Computed values

Calculations on Y₂H₂BrI₃ (P6̄m2, no. 187) (P3m1 order with 15% unlike pairs) with HSE06+D3 yield an energy relative to the P3m1 ordering with 20% unlike pairs of 0.610 meV atom⁻¹.

Calculations on IrFe8 (I4/mmm) with HSE06 (remark: doubtful: it relaxed to a cell whose proportions differ from the given one's by over 8%) yield an atomic volume of 13 Å³/atom.

With MACE-MPA-0 (machine-learned potential), we obtain for Co₃PtCu₂ (Amm2, no. 38) a G_VRH of 79.06 GPa, a Young's modulus E in the Hill approximation of 206.7 GPa, a Poisson's ratio (Hill) of 0.307, a longitudinal wave speed c_L in a polycrystal of 4.998 km s⁻¹, a polycrystalline shear wave velocity of 2.638 km s⁻¹ and a Debye characteristic temperature from elastic data of 381.9 K.

With rev-vdW-DF2, we obtain for MoH₃F₃ (R3m, no. 160) (at 4 GPa) a calculated bandgap of 2.4 eV.

Calculations on LaZnGeI (R-3m) with LDA (remark: doubtful: it includes the strain energy of another functional's geometry) yield a heat of formation of -1.0 eV/atom.

Calculations on SnGeBi₄Se₈ (R3m, no. 160) with r2SCAN-L yield an effective mass of electrons of 0.38 m_e.

With HSE06, we obtain for Cs₂RbLaF₆ (Fm3̄m, no. 225) (remark: doubtful) a hole effective mass m_h* harmonically averaged over directions of 1.916 m_e.

Calculations on C6H23N3NiO7Se (P-1) with r2SCAN+rVV10 yield a total magnetic moment per atom of 0.0 μ_B/atom.

Calculations on SrPd₂ZnAl (I4̄m2, no. 119) with HSE06 yield a compression modulus of 73 GPa.

With PET-OMAD-S (machine-learned potential), we obtain for Ga6AsP5 (R3) a G_VRH of 43.26 GPa, a Young's modulus E in the Hill approximation of 109.1 GPa, an elastic stiffness constant C11 of 138.8 GPa, an elastic stiffness constant C12 of 52.73 GPa, an elastic stiffness constant C13 of 34.94 GPa and an elastic stiffness constant C33 of 163.7 GPa.

Calculations on InAl₃P₃Sb (Pmm2, no. 25) (-1% uniaxial strain along [001]) with rSCAN yield an atomic volume of 24 Å³/atom.

With PBE0, we obtain for Hg6S4SeTe (P3m1) (-2% uniaxial strain along [11-20]) (remark: doubtful) a calculated bandgap of 0.8 eV.

Calculations on inverse Heusler Mn₂CoAl with HSE06 (remark: doubtful) yield a highest spin moment of any atom of 3.731 μB.

With SCAN, we obtain for HfFe₆Ge₆ (P6/mmm, no. 191) (-2.4% biaxial strain in the (10-10) plane) a near-Fermi-level density of states (DOS, window half-width ≈ 0.4 eV) of 0.539 states/eV per atom, a DOS spin polarization near E_F of -18.52 % and a highest spin moment of any atom of 2.184 μB. When HfFe6Ge6 (P6/mmm) is measured, the ordered moment is 1.9 μB (for Fe, at a low temperature, by neutron diffraction, on a powder).

With PET-MAD-S 1.6 (machine-learned potential), we obtain for CdPb5S2Se4 (P1) a heat of formation of -0.7 eV/atom.

With evGW@r2SCAN, we obtain for Na₂CO₃ (P6₃/mmc, no. 194) a calculated bandgap of 7.3 eV.